{"formula": "HfWN2", "sg": "P-6m2", "case": "(11-20) surface, 5.9 Å film", "xc": "DFT (r2SCAN)", "work function [eV]": 4.2}
{"formula": "Bi2Te3-type In2Te3", "case": "2D sheet, 3 layers", "xc": "DFT (LDA)", "work function [eV]": 5.5}
{"formula": "Mo3W", "sg": "No. 12", "case": "(100) slab, 4.4 Å film", "xc": "DFT (r2SCAN)", "work function [eV]": 4.5}
{"formula": "Nb2TaCN2", "sg": "No. 71", "case": "(010) slab, 8.8 Å film", "xc": "vdW-DF-cx", "work function [eV]": 3.5}
{"formula": "Sn4CuAu3", "sg": "No. 12", "case": "(100) slab, 5.5 Å film", "xc": "PW91", "work function [eV]": 4.2}
{"formula": "MoWGe2Si2", "case": "(100)-oriented film, about 8 Å thick (on the ordered crystal's own axes)", "xc": "DFT (LDA)", "work function [eV]": 4.6}
{"formula": "Ti2Te2P", "sg": "No. 166", "case": "2D sheet, 2 layers", "xc": "DFT (LDA)", "work function [eV]": 5.2}
{"formula": "MoP", "sg": "No. 187", "case": "(11-20) slab, 9.7 Å film", "xc": "DFT (PBE)", "work function [eV]": 4.6}
{"formula": "Ga2NiLa", "sg": "No. 65", "case": "(100) slab, 4.3 Å film", "xc": "DFT (r2SCAN)", "work function [eV]": 3.4}
{"formula": "fcc Pt", "case": "(110) slab, 4.2 Å film", "xc": "DFT (r2SCAN)", "work function [eV]": 5.3, "experiment": "work function 5.4 eV ((110) face)"}
{"formula": "SnTaTe4", "sg": "No. 10", "case": "2D sheet, 2 layers", "xc": "DFT (LDA)", "work function [eV]": 5.3}
{"formula": "NiCoSi4", "sg": "No. 166", "case": "(11-20) slab, 7.5 Å film", "xc": "DFT (PBE)", "work function [eV]": 5.0}
{"formula": "NiCoO4", "sg": "No. 10", "case": "2D sheet, 1 layer", "xc": "DFT (PBEsol)", "work function [eV]": 7.6}
{"formula": "IrVO4", "sg": "No. 65", "case": "(100) slab, 6.3 Å film", "xc": "RPBE", "work function [eV]": 5.8}
{"formula": "TiAl", "sg": "P-6m2", "case": "(11-20) surface, 4.3 Å film", "xc": "DFT (PBEsol)", "work function [eV]": 3.8}
{"formula": "BiSnSbTe4", "case": "neutral V_{Sb} center in a sheet, 28-atom cell", "xc": "HSEsol", "remark": "doubtful", "work function [eV]": 5.3}
{"formula": "ZrHfSi2", "sg": "No. 26", "case": "(010) slab, 5.3 Å film", "xc": "PW91", "work function [eV]": 4.0}
{"formula": "SnSi2CGe2", "sg": "Imm2", "case": "(010) surface, 3.8 Å film", "xc": "DFT (LDA)", "work function [eV]": 4.6}
{"formula": "CuNi3Pt2", "case": "(001)-oriented film, about 12 Å thick ({101} on the underlying tetragonal axes)", "xc": "DFT (PBE)", "remark": "doubtful", "work function [eV]": 5.3}
{"formula": "hcp Fe", "case": "(11-20) slab, 4.9 Å film", "xc": "DFT (PBEsol)", "remark": "doubtful", "work function [eV]": 4.6, "experiment": "Fe (phase not stated): work function 4.5 eV (value at 0 K)"}
{"formula": "L12 Ni3Pt", "case": "(111) slab, 6.3 Å film", "xc": "DFT (PBE)", "work function [eV]": 5.2}
{"formula": "Au", "sg": "Im-3m", "case": "(111) surface, 9.4 Å film", "xc": "DFT (PBE)", "work function [eV]": 4.9, "experiment": "Au (fcc, Fm-3m): work function 5.31 eV ((111) face)"}
{"formula": "gray antimony (Sb)", "case": "(0001) slab, 7.3 Å film", "xc": "DFT (PBEsol)", "work function [eV]": 4.3, "experiment": "Sb (R-3m): work function 4.56 eV (mean of literature values, surface cleanliness less certain)"}
{"formula": "W", "case": "(110)-oriented film, about 9 Å thick, with In for the outermost W", "xc": "DFT (LDA)", "work function [eV]": 4.2}